Calculated properties

r²SCAN+rVV10 predicts that Si$_2$N$_3$H (silicon nitride imide) (No. 36) has a G of 102 GPa and a modulus of elasticity in tension of 234 GPa.
r²SCAN+rVV10 predicts that Zn2Si2AsP3 (C2) has a G of 57 GPa and a modulus of elasticity in tension of 141 GPa.
r2SCAN meta-GGA predicts that thortveitite-type magnesium pyroarsenate has a G of 56 GPa and a modulus of elasticity in tension of 146 GPa.
r²SCAN+rVV10 predicts that SrZnAsF (No. 129) has a G of 37 GPa and a modulus of elasticity in tension of 92 GPa.
DFT (PBEsol) predicts that BaAl$_4$ (No. 139) has a G of 36 GPa and a modulus of elasticity in tension of 88 GPa.
r²SCAN+rVV10 gives Ba$_3$In$_2$WO$_9$ (No. 164) a G of 80 GPa and a modulus of elasticity in tension of 203 GPa.
r2SCAN meta-GGA predicts that Mg$_3$Se$_2$S (No. 164) has a G of 49 GPa and a modulus of elasticity in tension of 120 GPa.
r2SCAN meta-GGA gives Fe6Ga2Al (C2/m) a G of 57 GPa and a modulus of elasticity in tension of 153 GPa.
DFT (PBEsol) gives ordered Zr$_{0.75}$Ti$_{0.25}$N (No. 166) a G of 166.4 GPa and a modulus of elasticity in tension of 415 GPa.
r²SCAN+rVV10 predicts that RbH$_3$P$_2$O$_6$ (No. 2) has a G of 11 GPa and a modulus of elasticity in tension of 28 GPa.
r2SCAN meta-GGA predicts that ScTi$_3$N$_4$ (No. 166) has a G of 196 GPa and a modulus of elasticity in tension of 475 GPa.
r2SCAN meta-GGA predicts that Mn3Zn5 (Cmmm) has a G of 43 GPa and a modulus of elasticity in tension of 111 GPa.
r2SCAN meta-GGA predicts that TlBi$_2$F$_7$ (No. 14) has a G of 14 GPa and a modulus of elasticity in tension of 35 GPa.
r²SCAN+U gives Al2V2O7 (C2/c) a G of 56 GPa and a modulus of elasticity in tension of 148 GPa.
r²SCAN+rVV10 predicts that BaAl$_2$O$_4$ (barium aluminate) (No. 182) has a G of 43 GPa and a modulus of elasticity in tension of 113 GPa.
r2SCAN meta-GGA predicts that ordered Zr$_{0.25}$Ti$_{0.75}$N (No. 65) has a G of 183 GPa and a modulus of elasticity in tension of 451 GPa.
r2SCAN meta-GGA predicts that CrIr3 (Pm-3m) has a G of 219 GPa and a modulus of elasticity in tension of 533 GPa.
r2SCAN meta-GGA predicts that Cu$_2$Si (No. 189) has a G of 43 GPa and a modulus of elasticity in tension of 117 GPa.
r²SCAN+rVV10 predicts that AgZn$_2$GaSe$_4$ (No. 121) has a G of 23 GPa and a modulus of elasticity in tension of 62.3 GPa.
r2SCAN meta-GGA predicts that Hf$_3$Ni$_4$As$_4$ (No. 71) has a G of 64 GPa and a modulus of elasticity in tension of 169 GPa.
r2SCAN meta-GGA predicts that Ta$_2$AlC MAX phase has a G of 129 GPa and a modulus of elasticity in tension of 321 GPa. In experiments on Ta2AlC (P63/mmc), the shear modulus is 121 GPa (polycrystal, experiment) and the Young's modulus is 292 GPa (polycrystal, experiment).
r2SCAN meta-GGA predicts that Sc2Ni3Si4 (Cmce) has a G of 78 GPa and a modulus of elasticity in tension of 202 GPa.
r2SCAN meta-GGA predicts that LaNbSi$_3$ (No. 194) has a G of 80 GPa and a modulus of elasticity in tension of 196 GPa.
r2SCAN meta-GGA gives ZrTa2C3 (Immm) a G of 215 GPa and a modulus of elasticity in tension of 522 GPa.
r2SCAN meta-GGA predicts that ordered Sr$_{0.5}$Ca$_{0.5}$CO$_3$ (No. 26) has a G of 34 GPa and a modulus of elasticity in tension of 88 GPa.
r2SCAN meta-GGA predicts that Co$_3$In$_2$O$_8$ (No. 12) has a G of 76 GPa and a modulus of elasticity in tension of 203 GPa.
r2SCAN meta-GGA predicts that hübnerite (manganese tungstate) has a G of 56 GPa and a modulus of elasticity in tension of 149 GPa.
r2SCAN meta-GGA predicts that MgAuSb (F-43m) has a G of 28 GPa and a modulus of elasticity in tension of 76 GPa.
r2SCAN meta-GGA predicts that CaCo$_2$Ge$_2$ (No. 139) has a G of 68 GPa and a modulus of elasticity in tension of 162 GPa.
r²SCAN+rVV10 predicts that Na8As2Se (C2/m) has a G of 16 GPa and a modulus of elasticity in tension of 38 GPa.
r2SCAN meta-GGA predicts that Sr4Ni3C5 (C2/m) has a G of 29 GPa and a modulus of elasticity in tension of 78 GPa.
r2SCAN meta-GGA predicts that RhPt5 (P4/mmm) has a G of 75 GPa and a modulus of elasticity in tension of 206 GPa.